Simulation summary

According to PBEsol, FeIn3 (#136) (same cell size and shape as RuIn3) has a calculated Eg of 0.00 eV. According to PET-OMat-S (machine-learned potential), BaPbSn2O6 (Amm2) (-0.5% biaxial strain in the (001) plane) has a volume per atom of 14.5 Å3/atom. According to HSE06, SnC2N2O2 (#2) has a calculated Eg of 4.11 eV. According to LAK, In2CrO6 (#121) has a calculated Eg of 2.10 eV. According to AM05, Ag3Sn5 (#47) has a calculated Eg of 0.00 eV. According to r²SCAN, ThBi (#74) has a heat of formation of -0.38 eV atom⁻¹. According to r²SCAN, Ti3NiS6 (R-3) has a unit cell dimension a of 5.884 angstrom, a lattice parameter c of 16.93 angstrom, a mass density of 3.874 g/cm³, a mean nearest-neighbor separation of 2.388 angstrom, a minimum first-shell coordination distance d_min of Ni of 2.376 angstrom and a longest Ni bond length in the first coordination shell of 2.376 angstrom. Measurements on it find a = 5.88, c = 16.98 Å (diffraction). According to PBEsol, Ba5Sb2OTe (#123) (same cell size and shape as Ba5Sb2OSe) has a CBM effective mass of 0.16 m0. At the PBEsol level, CePd2Al3In5 (#8) ((100) in-plane biaxial strain of +1.5%) shows a unit cell dimension a of 12.08 angstrom, a lattice constant b of 4.747 angstrom, a lattice parameter c of 9.536 angstrom, a mass density of 7.284 g/cm³, a mean nearest-neighbor separation of 2.686 angstrom and a minimum first-shell coordination distance d_min of Al of 2.465 angstrom. According to PET-OMAD-S (machine-learned potential), InTe (indium(II) telluride) (#225) (+2.4% [111] uniaxial strain) has a strain energy of 1.956 meV per atom and a uniaxial stress σ (positive in tension) of 0.913 GPa. According to SCAN, Be6CdHgS8 (#216) has a heat of formation of -0.96 eV atom⁻¹. According to ωB97X, AlGa3P2As2 (R3m) has a calculated min. direct gap of 6.779 eV.